DFT results

When the (001) surface of rock-salt YN [Fm-3m] (7.4 Å film) is calculated with DFT (PBE), the electron affinity is 2.80 eV.
When the (111) surface of Mn [Fm-3m] (6.1 Å film) is calculated with RPBE (remark: doubtful), the calculated band gap is 0.00 eV. In the lab, bulk Mn (phase not stated) shows a band gap of 0 eV (a metal, no gap).
When a silicon substitutional on indium (site 2 of 4) in GaIn2Sb3 [P3m1, trigonal] (8.33% Si-doped) is calculated with DFT (PBE), the calculated energy separation between the highest filled and lowest empty states is 0.000 eV.
When a nitrogen substitutional on oxygen in scheelite-type sodium perrhenate (12.5% N-doped) is calculated with mBJ, the total spin magnetic moment of the cell is 1 μB and the largest on-site spin moment is 0.572 μB.
When the (110) surface plane of zinc-blende gallium arsenide (film 4.1 angstroms in thickness) is calculated with DFT (PBEsol), the VBM depth below vacuum is 5.20 eV. Experimentally, it has an ionisation energy of 5.4 eV (single crystal, (110) face, cleaved surface, photoelectric yield spectra).
We ran DFT (LDA) on ordered YSc0.5In0.5N2 [R3m, rhombohedral] (remark: doubtful: it includes the strain energy of another functional's geometry) and found that its formation energy is -1.83 eV atom⁻¹.
We ran DFT (LDA) on a sheet of As4S3Se3 (remark: doubtful: it includes the strain energy of another functional's geometry) and found that its formation energy is -0.08 eV atom⁻¹.
We ran DFT (PBEsol) on a neutral vacant copper site in CuCoHf2 [P4/mmm, tetragonal] (32 atoms per supercell) and found that its electronic density of states near the Fermi level (within about 0.4 eV) is 0.893 states/eV per atom.
We ran DFT (LDA) on the (001) surface plane of TiGe2O6 [C2, monoclinic] (film 5.8 angstroms in thickness) and found that its VBM depth below vacuum is 7.49 eV.
We ran LAK on a neutral S-on-Se antisite in ZrSSe [P3m1] (27-atom cell, from the pure elements) (remark: doubtful: it includes the strain energy of another functional's geometry) and found that its formation enthalpy is -0.57 eV.
When a neutral vacant titanium site (site 1 of 2) in W3Ti2CN4 [P3m1, trigonal] (vs. pure elements, 40 atoms/cell) is calculated with revPBE (remark: doubtful: it includes the strain energy of another functional's geometry), the formation enthalpy is 2.15 eV.
We ran DFT (PBE) on Al6Ag2NiPt [Cm, monoclinic] and found that its electronic density of states near the Fermi level (within about 0.4 eV) is 0.202 states/eV per atom.
When the (100) surface plane of NiCoTiSi2 [I-4m2, tetragonal] (film 5.4 angstroms in thickness) is calculated with DFT (PBE), the E_vac − E_F is 4.57 eV.
When a lead substitutional in bct tin [I4/mmm, tetragonal] (6.25% Pb-doped) is calculated with DFT (r2SCAN), the a is 4.042 angstrom, the lattice parameter c is 3.376 angstrom, the average nearest-neighbor distance at the 10-coordinate dopant site is 3.393 angstrom and the per-atom volume change ΔV/V_0 is 1.676 %.
When the (111) surface of cubic BaF2 [Fm-3m] (10.8 Å film) is calculated with HSE06@PBE, the VBM depth below vacuum is 9.00 eV.
When a 2D slab of CdCl2 (cadmium chloride) [R-3m, rhombohedral] (1 monolayer) is calculated with rev-vdW-DF2, the calculated band gap is 3.84 eV. In experiments on bulk CdCl2 (R-3m), the band gap is 6.4 eV (single crystal, near-normal-incidence reflectance).
When ordered Ge0.5Si0.5C [P-4m2, tetragonal] is calculated with DFT (PBEsol), the calculated maximum gap around the Fermi energy is 1.396 eV and the calculated energy separation between the highest filled and lowest empty states is 1.396 eV.
When the (010) surface plane of NiCo2VSi2 [P2_1/m, monoclinic] (film 7.1 angstroms in thickness) is calculated with DFT (PBE) (remark: doubtful: it includes the strain energy of another functional's geometry), the surface formation energy is 2.48 J m⁻².
When the (110) surface plane of Ta2O5 (tantala) [Cmmm, orthorhombic] (film 7.4 angstroms in thickness) is calculated with DFT (PBEsol), the avg. NN distance r_NN is 1.888 angstrom, the film thickness (nucleus to nucleus) is 5.925 angstrom and the shortest interatomic distance is 1.834 angstrom.
We ran optB86b-vdW on NbOI2 [C2] (remark: doubtful: it includes the strain energy of another functional's geometry) and found that its formation energy is -1.64 eV atom⁻¹.
We ran DFT (LDA) on the (11-20) surface plane of AlZnScO4 [R3m, rhombohedral] (film 8.0 angstroms in thickness) and found that its electron affinity is 3.00 eV.
When a 2D slab of ordered In0.5Ga0.5Se [R3m, rhombohedral] (2 ML) is calculated with PBE+D3(BJ), the cleavage energy is 0.32 J m⁻².
When a 2D slab of WTaTe2S2 is calculated with DFT (r2SCAN), the electronic density of states near the Fermi level (within about 0.4 eV) is 0.496 states/eV per atom and the mixing enthalpy ΔH_mix with respect to TaWS4 and TaWTe4 in the same 2D structure is 1.955 meV/atom.
We ran DFT (PBEsol) on the (001) surface plane of CrMoSi2 [P2_1, monoclinic] (film 9.4 angstroms in thickness) and found that its surface formation energy is 2.50 J m⁻².